First-principles data

PBE gives nickel(II) carbonate (NiCO3) (R-3c) (spins alternating (10-10) planes) a calculated band gap of 1.13 eV.
PET-OMat-S+D3(BJ) (machine-learned potential) predicts that Hf3N8Si3 (P-6) has a volume of 13.4 Å³/atom.
When PbS (Fm-3m) is measured, the smallest direct gap is 0.41 eV (rocksalt, 300 K, direct). GW (G0W0 from PBE) predicts that galena (lead sulphide) (Fm-3m) has a calculated smallest direct gap of 0.739 eV.
PBEsol gives cubic perovskite CrO3Pb (on the lattice of PbTiO3) a net moment of 0.40 μB/atom.
PBEsol predicts that Ba2ClP (R-3m) (+1.6% uniaxial strain along [11-20]) (remark: without LO-TO splitting) has a top optical phonon of 218 cm-1.
PET-OMAD-S (machine-learned potential) gives Al3BGa2N6 (P31m) (+2% biaxial strain in the (0001) plane) an energy relative to the unstrained cell of 11.48 meV/atom and a mean in-plane stress, positive in tension of 8.931 GPa.
r2SCAN+rVV10 predicts that BiBr (C2/m) (on the lattice of BiI) has a mean electron mass of 0.25 m_e.
r2SCAN predicts that NbMnCoAl (F-43m) (-0.5% biaxial strain in the (001) plane) (remark: without LO-TO splitting) has a top optical phonon of 347 cm-1.
PBE predicts that CuInO2 (R3m) (at 1.5 GPa) has a density of states within about 0.2 eV of the Fermi level of 0.390 states/eV per atom and a mean Fermi velocity of 1.863 10⁵ m/s.
PBE gives Al2BaFe2 (C2/c) a lattice constant a of 11.33 Å, a lattice constant b of 6.548 Å, a lattice constant c of 7.553 Å and a β of the conventional cell of 130.7 °.
In the lab, FeSe2 (Pnnm) shows a volume of 16.51 Å³/atom (148 K, diffraction). SevenNet-l3i5 (machine-learned potential) predicts that marcasite-type FeSe2 (Pnnm) has a volume of 16.7 Å³/atom.
PBEsol gives BNi6Si2 (P-62m) (+1.6% uniaxial strain along [0001]) a calculated band gap of 0.00 eV.
HSE06@PBE gives Ge2MgO5Zr (P3m1) (+0.75% biaxial strain in the (0001) plane) a calculated band gap of 2.35 eV.
PBEsol predicts that CaYb (Pmmn) (-2.25% uniaxial strain along [100], other dimensions held) has a uniaxial stress, positive in tension of -0.845 GPa.
LDA gives Cl2INa (R-3m) (remark: doubtful) a lowest optical phonon at the zone centre (negative if imaginary) of -25.36 cm⁻¹.
As measured, NiSi2 (Fm-3m) has a = 5.39 Å (fluorite) and a density of 4.83 g/cm³. PBEsol predicts that CaF2-type nickel disilicide has a lattice constant a of 5.389 Å, a density of 4.874 g/cm³, a mean distance to the nearest neighbour of 2.334 Å, a shortest distance from Ni to its first shell of neighbours of 2.334 Å and a longest distance from Ni to its first shell of neighbours of 2.334 Å.